DFT results

Q: What does PBEsol give for a (001) slab of Cr<sub>2</sub>TiS<sub>4</sub> (C2/m, monoclinic) (15.8 Å thick film)?
A: The specific surface energy is 0.40 J m⁻².

Task: estimate the PBEsol result for CoCuAl (F-43m, cubic).
Answer: softest optical mode frequency at q = 0 (negative if unstable) 209.7 1/cm

Q: What does PBEsol give for a (110) slab of c-BN (3.8 Å thick film)?
A: The specific surface energy is 3.42 J m⁻².

Task: estimate the RPBE result for Cd substituting for Na in NaSrIn3P4 (P-43m) (1 in 4).
Answer: computed largest spacing between adjacent energy levels near the Fermi level 0.262 eV and computed energy of the lowest unoccupied state relative to the highest occupied state 0.000 eV

Q: What does PBE give for ordered InAl<sub>0.5</sub>Ga<sub>2.5</sub>NAs<sub>3</sub> (Cm, monoclinic)?
A: The energy relative to the composition-weighted average of InGa<sub>3</sub>NAs<sub>3</sub> and InAl<sub>3</sub>NAs<sub>3</sub> in their Pmm2 forms is -7.521 meV/atom.

Task: estimate the MACE-MPA-0 (machine-learned potential) result for Ta substituting for W (site 1 of 2) in W2MoReS8 (Pmm2) (1 in 4) (remark: doubtful: it includes the strain energy of another functional's geometry).
Answer: substitution energy -0.95 eV

Task: estimate the optB88-vdW result for a Sb atom occupying a Te lattice site in α-GeTe (R3m, rhombohedral) ((0001)-oriented, in-plane biaxial strain of +1%, 1 of 16 sites doped) (remark: doubtful: it includes the strain energy of another functional's geometry).
Answer: substitution energy 1.03 eV

Task: estimate the r²SCAN+D3(BJ) result for Zr<sub>3</sub>Si (P4<sub>2</sub>/n, tetragonal).
Answer: density of electronic states g(E) within roughly 0.4 eV on either side of the Fermi level 0.903 states/eV per atom

Q: What does r2SCAN give for a freestanding sheet of ordered In<sub>0.5</sub>Ga<sub>0.5</sub>Se (R3m, rhombohedral) (thickness of 2 layers)?
A: The computed min. direct gap is 1.463 eV.

Q: What does HSE06@PBE give for a neutral vacancy on the Ga sublattice (site 3 of 3) in ordered In<sub>0.2</sub>Ga<sub>0.6</sub>Al<sub>0.2</sub>N (Cm, monoclinic) (supercell size: 30 atoms)?
A: The computed largest spacing between adjacent energy levels near the Fermi level is 0.662 eV, the computed energy of the lowest unoccupied state relative to the highest occupied state is 0.560 eV, the M<sub>tot</sub> per cell is 3 Bohr magnetons and the largest local spin magnetic moment μ<sub>spin</sub> is 0.244 Bohr magnetons.

Q: What does SevenNet-0 (machine-learned potential) give for inverse spinel Cd<sub>2</sub>SnO<sub>4</sub> (Imma, orthorhombic)?
A: The atomic volume is 14.7 Å^3/atom.
Experiment gives Cd2SnO4 (Pbam) a volume of 12.51 Å³/atom (diffraction).

Q: What does r2SCAN give for a (110) slab of ordered SrSe<sub>0.5</sub>S<sub>0.5</sub> (P4/mmm, tetragonal) (6.2 Å thick film)?
A: The E<sub>vac</sub> − E<sub>CBM</sub> is 1.69 eV.

Task: estimate the r2SCAN result for the (010) surface of CoTe2 (Pnnm) (9.3 Å film).
Answer: workfunction 4.88 eV

Task: estimate the PBEsol result for a (110) slab of Ru<sub>2</sub>ZnSi (P4/mmm, tetragonal) (4.1 Å thick film).
Answer: workfunction 4.78 eV

Task: estimate the PET-MAD-S 1.6 (machine-learned potential) result for ordered Ga<sub>0.5</sub>Al<sub>0.5</sub>Sb (Cm, monoclinic).
Answer: atomic volume 29.2 Å^3/atom

Q: What does PBE give for a neutral Te-on-Zn antisite in CsLaZnTe3 (Cmcm) (36-atom cell)?
A: The computed largest spacing between adjacent energy levels near the Fermi level is 0.777 eV and the computed energy of the lowest unoccupied state relative to the highest occupied state is 0.777 eV.
Measurements on undoped CsLaZnTe3 (orthorhombic, Cmcm) find a band gap of 2.12 eV (approximate).

Q: What does r²SCAN+rVV10 give for a (001) slab of NiNbO<sub>4</sub> (P2/c, monoclinic) (5.0 Å thick film) (remark: doubtful: it includes the strain energy of another functional's geometry)?
A: The specific surface energy is 1.34 J m⁻².

Task: estimate the r2SCAN result for AgLiH<sub>4</sub>N<sub>2</sub> (Fdd2, orthorhombic) (remark: doubtful: it includes the strain energy of another functional's geometry).
Answer: formation enthalpy -0.21 eV/atom

Q: What does LDA give for Ag10NiPdSn4 (Fmm2) (remark: doubtful: it includes the strain energy of another functional's geometry)?
A: The energy relative to the composition-weighted average of Ag<sub>5</sub>NiSn<sub>2</sub> and Ag<sub>5</sub>PdSn<sub>2</sub> in their Pmm2 forms is 0.055 meV/atom.

Task: estimate the rev-vdW-DF2 result for GeBiSbSe<sub>4</sub> (R3m, rhombohedral).
Answer: atomic volume 26.6 Å^3/atom

Task: estimate the rev-vdW-DF2 result for GeBi<sub>2</sub>Te<sub>4</sub> (R3m, rhombohedral).
Answer: formation enthalpy -0.17 eV/atom
When GeBi2Te4 (R-3m) is measured, the formation enthalpy is -114 kJ/mol, or -0.169 eV/atom.

Task: estimate the r2SCAN result for a neutral vacancy on the Hf sublattice in HfTiCO (R3m, rhombohedral) (28-atom supercell, elemental reference states).
Answer: defect formation energy 2.34 eV

Q: What does PBEsol give for Sn2GeSiO8 (C2)?
A: The hole effective mass m<sub>h</sub>* harmonically averaged over directions is 4.224 m_e.

Q: What does r²SCAN+SOC give for a Ta atom occupying a Ti lattice site in Ti<sub>4</sub>NbRu<sub>5</sub> (P4/m, tetragonal) (1 out of 12) (remark: doubtful: it includes the strain energy of another functional's geometry)?
A: The substitution energy is 0.89 eV.

Task: estimate the r2SCAN result for a neutral vacancy on the Sb sublattice in TiSb<sub>2</sub> (I4/mcm, tetragonal) (24-atom supercell, Ti-rich conditions).
Answer: defect formation energy 1.59 eV

Q: What does PBEsol0 give for As<sub>2</sub>FeAlO<sub>6</sub> (R3m, rhombohedral)?
A: The computed electronic band gap is 3.68 eV.

Task: estimate the r2SCAN result for a (11-20) slab of HfNb<sub>2</sub>VC<sub>4</sub> (R3m, rhombohedral) (4.7 Å thick film).
Answer: density of electronic states g(E) within roughly 0.2 eV on either side of the Fermi level 0.482 states/eV per atom

Q: What does r²SCAN+SOC give for a (110) slab of zincblende TaC (5.1 Å thick film)?
A: The workfunction is 3.99 eV.
In experiments on TaC (Fm-3m), the work function is 3.7 eV (in vacuum, approximate).

Q: What does MS2 give for a sheet of PbCdTe2 (P63mc) (1 layer) (remark: doubtful)?
A: The workfunction is 2.90 eV.

Q: What does PET-OMat-S (machine-learned potential) give for a (110) slab of zincblende CdO (10.9 Å thick film)?
A: The specific surface energy is 0.71 J m⁻².
In experiments on CdO (Fm-3m), the mean surface energy is 0.5 J/m² (rough surface enthalpy from heat of dissolution of powder, heat of solution calorimetry).

Q: What does r2SCAN give for a Pr atom occupying a Mn lattice site in MnZnO<sub>3</sub> (R32, rhombohedral) (1 out of 8)?
A: The M<sub>tot</sub> per cell is 2 Bohr magnetons and the largest local spin magnetic moment μ<sub>spin</sub> is 2.428 Bohr magnetons.

Task: estimate the r2SCAN result for a (001) slab of CoCu<sub>5</sub> (P2/m, monoclinic) (6.2 Å thick film) (remark: doubtful: it includes the strain energy of another functional's geometry).
Answer: specific surface energy 1.56 J m⁻²